Simulation summary

TaTi₂Si₃C₆ (P3m1, no. 156) / PET-OMat-S (machine-learned potential) / volume: 12.1 Å³/atom
Ca₃Mg₃In₂Ga (P6̄2m, no. 189) / PET-OMAD-S (machine-learned potential) / volume: 25.5 Å³/atom
Y₃Ga₇ (Cmmm, no. 65) / DFT-r2SCAN / volume: 20.1 Å³/atom
SrLaAgSe3 (C2/m) / DFT-HSE06 / volume: 28.2 Å³/atom
Sc₂InSe (P6₃/mmc, no. 194) / DFT-HSE06 / volume: 22.4 Å³/atom
MnFeCo₂Pt₆ (P2₁/m, no. 11) / SevenNet-l3i5 (machine-learned potential) (remark: not the ground state) / volume: 14.2 Å³/atom
Ca₃Ag₃SbP₂ (P6̄, no. 174) / PET-MAD-S 1.6 (machine-learned potential) / volume: 21.5 Å³/atom
SNAS (Sr₃Al₃Si₂NbO₁₄) / DFT-r2SCAN / volume: 12.8 Å³/atom
LiInO₂ (R3̄m, no. 166) / SevenNet-l3i5 (machine-learned potential) / volume: 14.0 Å³/atom
SrCu2GeS4 (I-42m) / DFT-r2SCAN / volume: 20.4 Å³/atom; vs expt.: SrCu2GeS4 (P32): volume 20.81 Å³/atom (diffraction)
Hf2Mo2TiO10 (R3m) / DFT-PBEsol / volume: 10.0 Å³/atom
ThCr2Si2-type NpCo₂Si₂ / DFT-PBEsol (remark: not the ground state) / volume: 14.1 Å³/atom
C₆Al₂Cl₁₀N₂S₄ (P1̄, no. 2) / DFT (LDA) / volume: 20.0 Å³/atom; vs expt.: volume 22.63 Å³/atom (293 K, diffraction)
SrRu2S6 (P-31m) / vdW-DF-cx / volume: 19.1 Å³/atom
Ca₂In₃MnS₈ (R3̄m, no. 166) / DFT-r2SCAN / volume: 24.1 Å³/atom
TaPt5 (P-62m) / DFT-r2SCAN / volume: 15.6 Å³/atom
Ga₄N₃P (R3m, no. 160) / DFT-r2SCAN / volume: 13.4 Å³/atom
Cd₂SeO (P4̄m2, no. 115) / DFT-PBEsol / volume: 20.9 Å³/atom
In₃BN₂Sb₂ (Pm, no. 6) / r2SCAN+D3(BJ) / volume: 20.6 Å³/atom
La₄RhAg₃ (Pmm2, no. 25) / DFT-HSE06 / volume: 27.9 Å³/atom
SrHSeBr (P6₃mc, no. 186) / N12 / volume: 27.8 Å³/atom
C₁₀H₇Sb₃ (P1̄, no. 2) / rVV10 / volume: 14.9 Å³/atom
beta-Ta₂N, uniaxially strained by -1.2% along [11̄00] / DFT-PBEsol / volume: 13.0 Å³/atom
Mg₄Pt₂Ag (R3̄m, no. 166), -0.8% (0001) biaxial strain / DFT-r2SCAN / volume: 17.8 Å³/atom